NbTaN [P3m1]; DFT-PBEsol; K0 270 GPa
Cu2IBr [P-4m2]; DFT-PBEsol; K0 51 GPa
Mg4Rh3Au [Im-3m]; PET-OMAD-S (machine-learned potential); K0 116 GPa
rhombohedral Al4C3, +2.4% uniaxial strain along [0001]; DFT-PBEsol; K0 154 GPa [expt.: unstrained Al4C3 (R-3m): bulk modulus = 233 GPa]
VZrTi2N4 [P4/mmm]; DFT-PBEsol; K0 282 GPa
Al2ScN3 [P3m1]; DFT-PBEsol; K0 176 GPa
ordered Cs0.25Rb0.75Br [Pm-3m]; DFT-PBEsol; K0 13 GPa
alpha-Ti [P63/mmc]; DFT-PBEsol; K0 119 GPa [expt.: bulk modulus = 109.4 GPa (isothermal, piston-cylinder compression)]
rock salt RbBr [Fm-3m], at 4.5 GPa; DFT-PBE; K0 32 GPa [expt.: RbBr (Fm-3m) at ambient pressure: bulk modulus = 13 GPa (polycrystal, 298 K)]
NiMgAs [F-43m]; DFT (LDA); K0 112 GPa
B2NP [P3m1], +0.8% uniaxial strain along [1-100]; DFT-PBEsol; K0 219 GPa
2H-SiC [P63mc], +4.5% biaxial strain in the (10-10) plane; DFT-PBEsol; K0 162 GPa [expt.: unstrained SiC (phase not stated): bulk modulus = 221 GPa]
Co2YSi2 [I4/mmm]; PET-OMAD-S (machine-learned potential); K0 149 GPa
cristobalite-type BAsO4 [I-4]; r²SCAN+rVV10; K0 59 GPa [expt.: bulk modulus = 49 GPa (powder, high-pressure X-ray diffraction)]
WNb2CN2 [P3m1]; DFT-PBEsol; K0 353 GPa
Mg5Na [P-62m]; PET-OMAD-S (machine-learned potential); K0 29 GPa
Nb2TaCN2 [P-6m2]; DFT-r2SCAN; K0 318 GPa
TiZr2HfN4 [P4/mmm]; DFT-PBEsol; K0 277 GPa
LaRuGa [P4/nmm]; DFT-r2SCAN; K0 63 GPa
VHf2N3 [P-3m1]; PET-OMAD-S (machine-learned potential); K0 257 GPa
fcc Zr; optB88-vdW; K0 93 GPa [expt.: Zr (P63/mmc): bulk modulus = 89.2 GPa]
TiMo3 [P4/mmm]; DFT-PBEsol; K0 231 GPa
TiSiC2 [P-4m2], -2.4% biaxial strain in the (110) plane; DFT-PBEsol; K0 201 GPa
Ni2YB2C [I4/mmm]; PET-OMAD-S (machine-learned potential); K0 191 GPa [expt.: bulk modulus = 200 GPa (298 K, compression under pressure)]